First-principles data

crystal	space group	system	functional	remark	result	measured
kesterite CZGS	-	rhenium-on-copper substitution (Re$_{Cu}$) (site 1 of 2), 1 in 10	HSE	-	calculated widest DOS gap near the Fermi level E$_F$ 1.018 eV; calculated HOMO-LUMO energy gap ΔE$_{HL}$ 0.000 eV	undoped Cu2ZnGeS4 (I-4): band gap 2.25 eV (single crystal, spectroscopic ellipsometry at room temperature)
monoclinic RbH$_4$VO$_2$F$_4$	#15	neutral missing fluorine atom (Va$_{F}$) (site 1 of 2), 24-atom cell	r²SCAN	-	calculated widest DOS gap near the Fermi level E$_F$ 3.684 eV; calculated HOMO-LUMO energy gap ΔE$_{HL}$ 0.025 eV	-
Pb6S2Se3Te	Pm	Ge substituting for Pb (site 5 of 6), 1 in 12	GW (G0W0 from r2SCAN)	-	calculated widest DOS gap near the Fermi level E$_F$ 0.881 eV; calculated HOMO-LUMO energy gap ΔE$_{HL}$ 0.881 eV	-
BaSe3	Cmcm	-	LAK	-	calculated widest DOS gap near the Fermi level E$_F$ 0.617 eV; calculated HOMO-LUMO energy gap ΔE$_{HL}$ 0.617 eV	BaSe3 (P-421m): band gap 1.6 eV (powder, optical absorption edge)
monoclinic CaP$_2$N$_4$	#9	-	rev-vdW-DF2	-	calculated widest DOS gap near the Fermi level E$_F$ 3.567 eV; calculated HOMO-LUMO energy gap ΔE$_{HL}$ 3.567 eV	-
triclinic Cd$_2$Zn$_4$SeTe$_5$	#1	antimony-on-zinc substitution (Sb$_{Zn}$) (site 1 of 4), 1 in 8	HSE	-	calculated widest DOS gap near the Fermi level E$_F$ 0.724 eV; calculated HOMO-LUMO energy gap ΔE$_{HL}$ 0.000 eV	-
gamma-lead tetragermanate	-	neutral hydrogen at an interstitial site (H$_{i}$), 28-atom cell	HSE	-	calculated widest DOS gap near the Fermi level E$_F$ 5.150 eV; calculated HOMO-LUMO energy gap ΔE$_{HL}$ 0.000 eV	-
trigonal CsLaMnCl$_6$	#149	indium-on-manganese substitution (In$_{Mn}$), 1 in 6	HISS	doubtful	calculated widest DOS gap near the Fermi level E$_F$ 2.465 eV	-
orthorhombic germanium monosulfide	#62	silicon-on-sulfur substitution (Si$_{S}$), 6.25% Si	r2SCAN+rVV10	-	calculated widest DOS gap near the Fermi level E$_F$ 0.403 eV; calculated HOMO-LUMO energy gap ΔE$_{HL}$ 0.391 eV	undoped GeS (orthorhombic, Pnma): band gap 1.8 eV
Al6C3N2	R-3m	Te substituting for N, 1 in 8	HISS	-	calculated widest DOS gap near the Fermi level E$_F$ 0.806 eV; calculated HOMO-LUMO energy gap ΔE$_{HL}$ 0.000 eV	-
tetragonal magnesium germanium phosphide (MgGeP$_2$)	#122	silver-on-germanium substitution (Ag$_{Ge}$), 12.5% Ag	DD-r2SCANH	doubtful: the moment doesn't fit the electron count, so bands are partly filled on this k-mesh	calculated widest DOS gap near the Fermi level E$_F$ 1.612 eV; calculated HOMO-LUMO energy gap ΔE$_{HL}$ 0.000 eV; total magnetization of the cell 0.501 μ_B; maximum site-projected spin moment 0.056 μ_B	undoped MgGeP2 (sphalerite, F-43m): band gap 2.0 eV
Cd4S3Te	Pm	-	DD-RSH-CAM	-	calculated widest DOS gap near the Fermi level E$_F$ 1.591 eV; calculated HOMO-LUMO energy gap ΔE$_{HL}$ 1.591 eV	-
triclinic Y$_3$TaO$_7$	#2	phosphorus-on-oxygen substitution (P$_{O}$) (site 1 of 7), 1 in 28	DD-r2SCANH	-	calculated widest DOS gap near the Fermi level E$_F$ 2.765 eV; calculated HOMO-LUMO energy gap ΔE$_{HL}$ 2.765 eV; total magnetization of the cell 1 μ_B; maximum site-projected spin moment 0.509 μ_B	-
monoclinic Mg$_3$Zn$_4$O$_7$	#5	neutral missing oxygen atom (V$_{O}$) (site 2 of 4), 28-atom cell	HSE	-	calculated widest DOS gap near the Fermi level E$_F$ 3.159 eV; calculated HOMO-LUMO energy gap ΔE$_{HL}$ 3.159 eV	-
Li12Cu3SeBr14	Cm	-	TM	-	calculated widest DOS gap near the Fermi level E$_F$ 2.178 eV; calculated HOMO-LUMO energy gap ΔE$_{HL}$ 0.000 eV	-
monoclinic ordered HfS$_{1.2}$Se$_{0.8}$	#12	antimony-on-selenium substitution (Sb$_{Se}$) (site 1 of 2), 1 in 12	HSE06+D3(BJ)	-	calculated widest DOS gap near the Fermi level E$_F$ 0.638 eV; calculated HOMO-LUMO energy gap ΔE$_{HL}$ 0.000 eV	undoped HfS1.2Se0.8 (alloy, CdI2-type layered hexagonal, P-3m1): band gap 1.66 eV (300 K, optical absorption)
Ruddlesden–Popper Sr$_3$Ti$_2$O$_7$	-	-	AM05	-	calculated widest DOS gap near the Fermi level E$_F$ 1.868 eV; calculated HOMO-LUMO energy gap ΔE$_{HL}$ 1.868 eV	band gap 3.2 eV (layered perovskite)
monoclinic ordered In$_{0.375}$Ga$_{0.375}$Al$_{0.25}$P	#6	neutral indium-on-aluminum antisite defect (In$_{Al}$) (site 2 of 2), 32-atom cell	LDA	-	calculated widest DOS gap near the Fermi level E$_F$ 0.785 eV; calculated HOMO-LUMO energy gap ΔE$_{HL}$ 0.785 eV	-
Cu₂GeS₃TeZn	Cm	-	HSE	-	calculated widest DOS gap near the Fermi level E$_F$ 1.214 eV; calculated HOMO-LUMO energy gap ΔE$_{HL}$ 1.214 eV	-
Hf$_2$ZrS$_2$Se$_4$	-	neutral sulfur-on-selenium antisite defect (S$_{Se}$) (next to 2 Hf and 1 Zr) in a sheet, 27-atom cell	HSE	-	calculated widest DOS gap near the Fermi level E$_F$ 1.568 eV; calculated HOMO-LUMO energy gap ΔE$_{HL}$ 1.568 eV	-
hexagonal CaPdO$_3$	#182	sodium-on-calcium substitution (Na$_{Ca}$), 1 in 6	MS0	-	calculated widest DOS gap near the Fermi level E$_F$ 2.332 eV; calculated HOMO-LUMO energy gap ΔE$_{HL}$ 0.000 eV	-
InGa2AlP4	P1	neutral Ga vacancy (site 2 of 2), 48-atom cell	r²SCAN	-	calculated widest DOS gap near the Fermi level E$_F$ 1.649 eV; calculated HOMO-LUMO energy gap ΔE$_{HL}$ 0.000 eV	-
rhombohedral ordered ZnS$_{0.375}$Se$_{0.625}$	#160	phosphorus-on-sulfur substitution (P$_{S}$) (site 2 of 3), 1 in 9	HSE	-	calculated widest DOS gap near the Fermi level E$_F$ 2.490 eV; calculated HOMO-LUMO energy gap ΔE$_{HL}$ 0.000 eV	-
monoclinic Ga$_2$Al$_2$BAs$_5$	#8	-	RS-DDH	-	calculated widest DOS gap near the Fermi level E$_F$ 1.305 eV; calculated HOMO-LUMO energy gap ΔE$_{HL}$ 1.305 eV	-
1:2 ordered perovskite barium magnesium tantalate	-	-	DD-RSH-CAM	-	calculated widest DOS gap near the Fermi level E$_F$ 6.177 eV; calculated HOMO-LUMO energy gap ΔE$_{HL}$ 6.177 eV	-
WAlO4	C2/m	Ir substituting for W, 1 in 6	GGA-PBEsol	doubtful	calculated widest DOS gap near the Fermi level E$_F$ 0.757 eV	-
Ba1 Ni1 O3	P6₃mc, #186	Ga incorporated on the Ni sublattice, substitution level 1/6	HSE	-	calculated widest DOS gap near the Fermi level E$_F$ 3.124 eV; calculated HOMO-LUMO energy gap ΔE$_{HL}$ 0.000 eV	-
wurtz-stannite MgCu$_2$SiSe$_4$	-	-	PBEsol+D3(BJ)	-	calculated widest DOS gap near the Fermi level E$_F$ 0.725 eV; calculated HOMO-LUMO energy gap ΔE$_{HL}$ 0.725 eV	-
Ba₂MnWO₆	I4/mmm	-	HISS	not the ground state; doubtful	calculated widest DOS gap near the Fermi level E$_F$ 2.962 eV	-
rhombohedral Ca$_3$MoO$_6$	#148	-	r²SCAN	-	calculated widest DOS gap near the Fermi level E$_F$ 2.988 eV; calculated HOMO-LUMO energy gap ΔE$_{HL}$ 2.988 eV	-
ZnAl2O4 spinel	Fd-3m	Ru substituting for Al, 1 in 8	DD-r2SCANH	-	calculated widest DOS gap near the Fermi level E$_F$ 4.276 eV; calculated HOMO-LUMO energy gap ΔE$_{HL}$ 4.276 eV; total magnetization of the cell 1 μ_B; maximum site-projected spin moment 0.891 μ_B	-
orthorhombic BeZnI$_4$	#23	indium-on-zinc substitution (In$_{Zn}$), 1 in 8	rVV10	doubtful	calculated widest DOS gap near the Fermi level E$_F$ 1.283 eV	-